First-principles data

PBEsol gives In3Ga2P3As2 [Imm2] a ΔH_f of -0.2 eV atom⁻¹.
PBEsol gives face-centered cubic Ru a bulk modulus of 343 GPa. When Ru (P63/mmc) is measured, the bulk modulus is 320.8 GPa (300 K).
r²SCAN+D3(BJ) gives WMo3S2Se6 [Cm] (-3% biaxial strain in the (100) plane) a hole effective mass m_h* harmonically averaged over directions of 1.221 m_0, a total energy per atom referenced to zero strain of 29.03 meV atom⁻¹ and an average in-plane stress (σ_xx + σ_yy)/2 (tensile > 0) of -8.155 GPa.
PBE predicts that ScNbO4 [Cmmm] ([010] axis strained by +3%, remaining dimensions unchanged) has an average distance from each atom to its closest neighbor of 2.015 Å, a shortest center-to-vertex distance in the O coordination polyhedron of 1.976 Å and a longest O–X distance (X = first-shell neighbor) of 2.259 Å.
PBEsol gives Cd6RuPtC2 [P4/mmm] a ΔH_f of 1.0 eV atom⁻¹.
GFN1-xTB (tight binding) predicts that GaB4P5 [Cm] (ε_biax = -1.2% in the (001) plane) has an effective mass of electrons of 0.43 m_0.
PBEsol gives InGa2AlP4 [Cm] a cell volume per atom of 21 Å^3/atom.
PBE predicts that m-ZrO2 (ε_biax = +1.6% in the (100) plane) has a cell volume per atom of 12 Å^3/atom. In experiments on unstrained ZrO2 (P21/c), the volume is 11.74 Å³/atom (diffraction).
LDA predicts that CoAg2Cu [Pmm2] (pressurized to 9 GPa) has an electronic DOS in a window of about ±0.2 eV centered on the Fermi energy of 0.902 states/eV per atom, a spin polarization ratio near the Fermi energy of -68.33 % and a largest local magnetic moment (spin contribution) of 1.600 μB.
PBE predicts that a nanosheet of Sn2ZnO3 has a conduction band minimum below the vacuum level of 2.9 eV.
r2SCAN gives LaBiAl2O6 [P42/mcm] (-2% biaxial strain in the (001) plane) a hole effective mass m_h* harmonically averaged over directions of 0.642 m_0, a total energy per atom referenced to zero strain of 10.39 meV atom⁻¹ and an average in-plane stress (σ_xx + σ_yy)/2 (tensile > 0) of -7.692 GPa.
r2SCAN predicts that Cs2ClBr [P4/mmm] (ε_biax = +3% in the (001) plane) has a hole effective mass m_h* harmonically averaged over directions of 1.215 m_0, a total energy per atom referenced to zero strain of 7.043 meV atom⁻¹ and an average in-plane stress (σ_xx + σ_yy)/2 (tensile > 0) of 1.046 GPa.
LDA gives hexagonal NiSe [P6_3/mmc] (ε_biax = +2% in the (11-20) plane) an electronic DOS in a window of about ±0.2 eV centered on the Fermi energy of 0.590 states/eV per atom, a total energy per atom referenced to zero strain of 5.479 meV atom⁻¹ and an average in-plane stress (σ_xx + σ_yy)/2 (tensile > 0) of 3.113 GPa.
PBE+D3(BJ) gives Nb3MoS5Se3 [Cm] a cell volume per atom of 19 Å^3/atom.
PBE gives LiNbSe3 [R-3c] (pressurized to 1 GPa) an electronic DOS in a window of about ±0.2 eV centered on the Fermi energy of 0.164 states/eV per atom.
PBEsol predicts that HfNF [F-43m] has a static dielectric constant ε_0 of 27.
PBE+D3(BJ) gives WZrS2Te2 [Pm] (+2.4% [010] uniaxial strain) a unit cell dimension a of 6.134 Å, a b lattice parameter of 3.484 Å, a cell parameter along the c axis of 13.41 Å, a density ρ of 6.939 g/cm3, an average distance from each atom to its closest neighbor of 2.587 Å and a shortest center-to-vertex distance in the Zr coordination polyhedron of 2.479 Å.
GLLB-SC predicts that In2SeS [P-3m1] has a hole effective mass m_h* harmonically averaged over directions of 0.276 m_0.
vdW-DF-cx gives Ge9Si2C5 [Pm] (remark: doubtful: it includes the strain energy of another functional's geometry) a ΔH_f of 0.6 eV atom⁻¹.
PBEsol gives Pd2Si [P-62m] (pressurized to 7.5 GPa) an electronic DOS in a window of about ±0.2 eV centered on the Fermi energy of 0.214 states/eV per atom.
PBE+U predicts that NaMnZrO4 [Imma] has a cell volume per atom of 13 Å^3/atom.
PW91 predicts that Pb2TiNbO6 [P4/mmm] (remark: doubtful: it includes the strain energy of another functional's geometry) has a ΔH_f of -2.3 eV atom⁻¹.
HSE06@PBE gives KLaSiS4 [P2_1/m] a calculated band gap E_g of 3.8 eV.
r2SCAN predicts that Ta2AsP [Imm2] (ε_biax = -1% in the (001) plane) has a cell volume per atom of 16 Å^3/atom.
PBE+D3(BJ) gives Zr2Pd3AlCl2 [I-4m2] (pressurized to 1.5 GPa) a cell volume per atom of 19 Å^3/atom.
LDA gives MnS2 [Pa-3] (spins alternating (111) planes) an electronic DOS in a window of about ±0.4 eV centered on the Fermi energy of 0.844 states/eV per atom, a largest local magnetic moment (spin contribution) of 1.198 μB and an energy relative to the FM-initialized state of 34.12 meV per Mn atom. In experiments on MnS2 (pyrite, Pa-3), the ordered moment is 5 μB (for Mn).
PET-OMat-S+D3(BJ) (machine-learned potential) predicts that CaMgSi [Pnma] (+0.8% uniaxial strain along [001]) has a cell volume per atom of 22 Å^3/atom. When unstrained CaMgSi (Pnma) is measured, the volume is 22.68 Å³/atom (100 K, diffraction).
PET-OMAD-S (machine-learned potential) predicts that SiO2 [I-4] (ε_biax = -0.75% in the (110) plane) has a total energy per atom referenced to zero strain of 0.338 meV atom⁻¹ and an average in-plane stress (σ_xx + σ_yy)/2 (tensile > 0) of -0.429 GPa.
PBE predicts that Zn5Se4Te [I-4m2] (ε_biax = +1% in the (100) plane) has a cell parameter along the c axis of 29.33 Å, a density ρ of 5.104 g/cm3, an average distance from each atom to its closest neighbor of 2.518 Å, a shortest center-to-vertex distance in the Te coordination polyhedron of 2.636 Å, a longest Te–X distance (X = first-shell neighbor) of 2.644 Å and a (100) out-of-plane strain of -0.666 %.
vdW-DF-cx gives TiCrN2 [P3m1] (-1.5% uniaxial strain along [0001]) an electronic DOS in a window of about ±0.2 eV centered on the Fermi energy of 0.683 states/eV per atom, a mean magnitude of the group velocity on the Fermi surface of 3.353 10⁵ m/s, a spin polarization ratio near the Fermi energy of -20.64 % and a largest local magnetic moment (spin contribution) of 2.011 μB.
r2SCAN gives In3AlAs4 [Cc] an E_rel (reference: Cm ordering, 42% unlike pairs) of 0.004 meV atom⁻¹.
PBEsol gives K2NiF4-type Ca2SiO4 (ε_biax = +2% in the (110) plane) (remark: without LO-TO splitting) a highest Γ-point phonon frequency of 732 cm^-1.